Computed values

Compound & Space group & System & Functional & Remark & Result & measured \\
\hline
Ti$_{6}$Bi$_{2}$P (10$\bar{1}$0) surface & P$\bar{6}$2m, #189 & 6.3 Å thin film & r2SCAN+D3(BJ) & - & calculated band gap E$_{g}$ 0.00 eV & - \\
vysotskite (PdS) & - & Zr replacing Pd (site 3 of 3), 1 of 16 replaced & HSE06 & - & calculated max. energy gap near E$_{F}$ 0.802 eV; calculated gap between the highest occupied and lowest unoccupied levels 0.000 eV & undoped PdS (P42/m): band gap 1.6 eV \\
Y$_{4}$CTe$_{2}$ & C2/m, #12 & - & LDA & doubtful: the average over energy may be far from the value at the Fermi level itself, and can even change the other way & density of states within about 0.2 eV of the Fermi energy 0.688 states/eV per atom & - \\
LaZrNO$_{2}$ & Pnma, #62 & S replacing N, 1 of 8 replaced & GGA-PBEsol & - & substitution energy 0.63 eV & - \\
Mn4Al13Si4 & I-4m2 & - & r2SCAN+rVV10 & - & density of states within about 0.4 eV of the Fermi energy 0.391 states/eV per atom; spin polarization around the Fermi energy 10.24 % & - \\
Ti$_{2}$CuAl$_{4}$ (11$\bar{2}$0) surface & R3m, #160 & 5.6 Å thin film & WC & - & vacuum work function 3.58 eV & - \\
Li$_{2}$MgMnF$_{6}$ & R3, #146 & Pt replacing Li (site 1 of 2), 1 of 8 replaced & WC & - & total spin magnetic moment of the cell 21 Bohr magnetons; largest local magnetic moment (spin contribution) 4.566 Bohr magnetons & - \\
V$_{4}$W$_{5}$ & C2/m, #12 & - & CHGNet 0.3.0 (machine-learned potential) & - & atomic volume 15.0 Å³ per atom & - \\
Ir$_{14}$PtAl$_{3}$ & Pm, #6 & well-separated dopants & HSE06 & - & density of states within about 0.4 eV of the Fermi energy 0.632 states/eV per atom & - \\
CoSe$_{2}$ (001) surface & C2/m, #12 & 8.0 Å thin film & GGA-PBEsol & - & calculated band gap E$_{g}$ 0.00 eV & bulk CoSe2 (Pa-3): band gap 0 eV (a metal, no gap) \\
Ga5Al3As2Sb6 & Pm & neutral Sb vacancy (site 6 of 6), 32-atom cell, from the pure elements & LDA & doubtful: it includes the strain energy of another functional's geometry & formation enthalpy 3.00 eV & - \\
CrMn3S6 & R-3 & neutral Mn vacancy (site 2 of 2), 30-atom cell & r²SCAN & - & density of states within about 0.4 eV of the Fermi energy 0.402 states/eV per atom; spin polarization around the Fermi energy 49.88 %; total spin magnetic moment of the cell 19.93 Bohr magnetons; largest local magnetic moment (spin contribution) 3.498 Bohr magnetons & - \\
ilmenite-type MgGeO$_{3}$ & R$\bar{3}$, #148 & Cu replacing Mg, 1 of 8 replaced & r2SCAN+D3(BJ) & - & total spin magnetic moment of the cell 1 Bohr magnetons; largest local magnetic moment (spin contribution) 0.685 Bohr magnetons & - \\
Mg$_{2}$CuAl & - & (0001) surface slab, roughly 13 angstroms thick, using the ordered phase's crystallographic axes & GGA-PBEsol & - & vacuum work function 2.87 eV & - \\
UV2O6 & P-31m & neutral Kr interstitial, 27-atom cell & GGA-PBEsol & - & total spin magnetic moment of the cell 10 Bohr magnetons; largest local magnetic moment (spin contribution) 1.244 Bohr magnetons & - \\
Ba$_{2}$PtCuZn$_{6}$ & R$\bar{3}$m, #166 & Ga replacing Zn, 1 of 18 replaced & GGA-PBEsol & - & density of states within about 0.4 eV of the Fermi energy 0.507 states/eV per atom & - \\
Sr$_{5}$SnS$_{6}$ & C2/m, #12 & - & GGA-PBEsol & doubtful & hole effective mass m$_{h}$* harmonically averaged over directions 2.068 m₀ & - \\
Ca$_{2}$LaRh (110) surface & Cmcm, #63 & 11.2 Å thin film & r²SCAN & - & density of states within about 0.2 eV of the Fermi energy 0.760 states/eV per atom & - \\
AgSnCrSe$_{3}$ (010) surface & Cmcm, #63 & 21.5 Å thin film & GGA-PBEsol & - & vacuum work function 4.51 eV & - \\
Ti5Sn & Cmmm & (100) surface, 8.0 Å film & HSE06 & - & calculated band gap E$_{g}$ 0.00 eV & - \\
Rb2KAg3C6 & C2/m & - & GGA-PBEsol & - & bulk modulus B$_{0}$ 31 GPa & - \\
RaCuB$_{2}$O$_{5}$ & C2, #5 & - & TASK & - & calculated max. energy gap near E$_{F}$ 3.570 eV; calculated gap between the highest occupied and lowest unoccupied levels 1.449 eV & - \\
GaAl$_{2}$N$_{3}$ & I$\bar{4}$m2, #119 & - & SevenNet-l3i5 (machine-learned potential) & - & atomic volume 11.0 Å³ per atom & - \\
Ge$_{5}$Si$_{9}$C$_{2}$ & Pmm2, #25 & neutral Ge vacancy (next to 2 C and 2 Si), 32-site supercell & r²SCAN & - & density of states within about 0.4 eV of the Fermi energy 0.121 states/eV per atom & - \\